Calculated properties

Task: estimate the LDA result for Rb₂ScAlF₄Cl₄ (I4/mmm, no. 139) (remark: doubtful: it includes the strain energy of another functional's geometry).
Answer: ΔHf -3.08 eV/atom

Task: estimate the PET-OMat-S (machine-learned potential) result for Zr₄CuZnGa₂ (R-3m, no. 166).
Answer: bulk elastic modulus 109 GPa

Task: estimate the r2SCAN result for RhCuIn₃ (I4mm, no. 107).
Answer: ΔHf -0.10 eV/atom

Q: What does HSE06 give for FeMoCo₁₆ (C2/m, no. 12)?
A: The density of states within about 0.4 eV of the Fermi energy is 0.318 states/eV per atom, the spin polarization around the Fermi energy is 1.49 % and the largest local magnetic moment (spin contribution) is 3.260 μ_B.

Q: What does GW (G0W0@r2SCAN) give for AlNbO₄ (P2/c, no. 13)?
A: The computed Eg is 4.99 eV.

Q: What does HSE06 give for chalcopyrite CuGaS2 (I-42d) (-3% uniaxial strain along [110])?
A: The computed minimum direct band gap is 2.260 eV, the E_strained − E_unstrained is 5.655 meV/atom and the longitudinal stress in uniaxial tension (+) or compression (−) is -3.050 GPa.
Experiment gives unstrained CuGaS2 (chalcopyrite, I-42d) a band gap of 2.4 eV (300 K).

Task: estimate the HSE06 result for SrAuP (I-4m2, no. 119).
Answer: atomic volume 23.4 Å³/atom

Task: estimate the SevenNet-l3i5 (machine-learned potential) result for Y₅N (R-3m, no. 166).
Answer: elastic stiffness c44 8.39 GPa, Poisson's ratio from the Hill-averaged bulk and shear moduli 0.373, speed of sound (longitudinal, polycrystalline) 3.968 km/s, transverse acoustic velocity vT in polycrystalline form 1.783 km/s and Debye temperature ΘD from the average sound velocity 198.7 K

Task: estimate the PET-OMat-S (machine-learned potential) result for UNiP₂ (P4/nmm, no. 129).
Answer: atomic volume 15.8 Å³/atom

Q: What does HSEsol give for MgMnIrPt (F-43m, no. 216) (remark: not the ground state)?
A: The lowest optical phonon frequency at Γ (imaginary shown as negative) is 138.7 cm⁻¹.

Q: What does r2SCAN give for CsKInBi (R3m) (at 1.5 GPa)?
A: The directional harmonic mean hole mass ⟨1/mh*⟩⁻¹ is 0.651 m_e.

Task: estimate the MS-PBEl result for TiS₂ (P6₃/mmc, no. 194).
Answer: power reflection coefficient at 589 nm 27.82 %, refractive index at a wavelength of 589 nm 2.858, extinction coefficient at 589 nm 0.977, refractive index at a wavelength of 193 nm 1.257 and extinction coefficient at 193 nm 1.859
In the lab, TiS2 (P-3m1) shows a refractive index of 3.7.

Task: estimate the HSE06 result for ordered AgInTe₁.₅Se₀.₅ (Pc, no. 7).
Answer: atomic volume 32.7 Å³/atom

Task: estimate the PBEsol result for Pt2Pd2Fe5 (C2/m).
Answer: mass density 12.43 g/cm3, average distance from each atom to its closest neighbor 2.567 angstrom, unit cell dimension a 11.13 angstrom, b lattice parameter 3.740 angstrom, cell length c 5.967 angstrom and conventional unit cell angle β 108.4 °

Q: What does SOGGA11 give for YC (Cmcm, no. 63)?
A: The ΔHf is -0.16 eV/atom.

Task: estimate the PBEsol result for Mo₁₀CuNiAl₄ (I-42m, no. 121).
Answer: density of states within about 0.4 eV of the Fermi energy 0.648 states/eV per atom

Q: What does r2SCAN give for In8Al2N8BiSb (Pm)?
A: The density of states within about 0.4 eV of the Fermi energy is 0.124 states/eV per atom.

Q: What does r2SCAN+rVV10 give for W₃RuS₄ (P-1, no. 2)?
A: The density of states within about 0.4 eV of the Fermi energy is 0.431 states/eV per atom.

Q: What does HSE06 give for WSnO4 (Pnna) (+1.5% shear strain between [001] and [100])?
A: The computed Eg is 2.18 eV.
Experiment gives unstrained WSnO4 (α, orthorhombic, Pnna) a band gap of 1.7 eV.

Q: What does r2SCAN give for monoclinic Ag₂CO₃ (uniaxial [100] strain of +0.75%)?
A: The atomic volume is 12.6 Å³/atom.
In the lab, unstrained Ag2CO3 (P21/m) shows a volume of 12.57 Å³/atom (diffraction).

Q: What does r2SCAN give for PdPtB (Fdd2, no. 43)?
A: The mass density is 13.38 g/cm3, the average distance from each atom to its closest neighbor is 2.108 angstrom, the unit cell dimension a is 8.957 angstrom, the b lattice parameter is 10.84 angstrom and the cell length c is 6.385 angstrom.

Task: estimate the r2SCAN+rVV10 result for SnC₂O₄ (C2/c, no. 15) (remark: doubtful).
Answer: directional harmonic mean hole mass ⟨1/mh*⟩⁻¹ 1.608 m_e

Q: What does r2SCAN give for Fe₃Ni₅ (P4/mmm, no. 123) (external pressure of 3 GPa)?
A: The unit cell dimension a is 2.488 angstrom, the cell length c is 13.99 angstrom, the mass density is 8.841 g/cm3, the average distance from each atom to its closest neighbor is 2.471 angstrom, the distance from iron to the closest atom in its first coordination shell is 2.484 angstrom and the longest Fe bond length in the first coordination shell is 2.492 angstrom.

Task: estimate the PBEsol result for CoNiSn₂ (P2₁/m, no. 11).
Answer: bulk elastic modulus 130 GPa